vdW-DF run on rhombohedral LaAlO3, [0001] axis strained uniaxially by +2% finished: calculated band gap = 3.85 eV; vs observed: unstrained LaAlO3 (perovskite, R-3c): band gap 5.6 eV
PBEsol run on SnSi7C5Ge3 [Pm], -1.5% biaxial strain in the (010) plane finished: lattice constant a = 6.039 Å, lattice constant b = 3.211 Å, lattice constant c = 11.28 Å, density = 4.596 g/cm³, mean distance to the nearest neighbour = 2.007 Å, shortest distance from Ge to its first shell of neighbours = 2.260 Å
HSE06 run on ordered CdS0.5Se0.5 [No. 115] finished: calculated smallest direct gap = 1.676 eV
HSE06@PBE run on ZrSiO4 [No. 3] finished: calculated smallest direct gap = 6.644 eV
PBE+D3(BJ) run on AlBNP [No. 187], ε_biax = +1% in the (0001) plane finished: energy relative to the unstrained cell = 5.114 meV/atom, mean in-plane stress, positive in tension = 5.744 GPa
revPBE+D3(BJ) run on ilmenite-type MgGeO3 [No. 148] finished: calculated smallest direct gap = 3.821 eV; vs observed: MgGeO3 (Pbca): optical gap 5.68 eV (polycrystal, 295 K, diffuse reflectance)
PBE+U run on Li3Zn4VO8 [No. 12] finished: energy of formation = -1.97 eV/atom
rev-vdW-DF2 run on ScGe2SbSe5 [No. 156] (remark: doubtful) finished: mean electron mass = 0.58 m_e
SevenNet-l3i5 (machine-learned potential) run on ordered GaP0.75As0.25 [No. 115] finished: lowest optical phonon at the zone centre (negative if imaginary) = 74.70 cm⁻¹
revPBE+D3(BJ) run on R8 Sn (remark: doubtful: it includes the strain energy of another functional's geometry) finished: energy relative to the diamond structure = 6.07 meV/atom
PBE run on LiPbI3 [Pm-3m] finished: calculated smallest direct gap = 1.418 eV
SevenNet-0 (machine-learned potential) run on InY3Al2N6 [No. 156] finished: lowest optical phonon at the zone centre (negative if imaginary) = 47.45 cm⁻¹
HSEsol run on MoTa2VO8 [No. 8], ε_biax = -0.5% in the (001) plane finished: net moment = 0.25 μB/atom
r2SCAN run on NbNiSi [P42/mmc] finished: density of states within about 0.4 eV of the Fermi level = 0.838 states/eV per atom
PBE0@PBE run on Cs2PNO6 [No. 6], ε_biax = +1% in the (100) plane finished: calculated smallest direct gap = 5.850 eV
PET-OMat-S+D3(BJ) (machine-learned potential) run on pyrochlore Cd2Sb2O7, ε_biax = -3% in the (001) plane finished: volume = 12.3 Å³/atom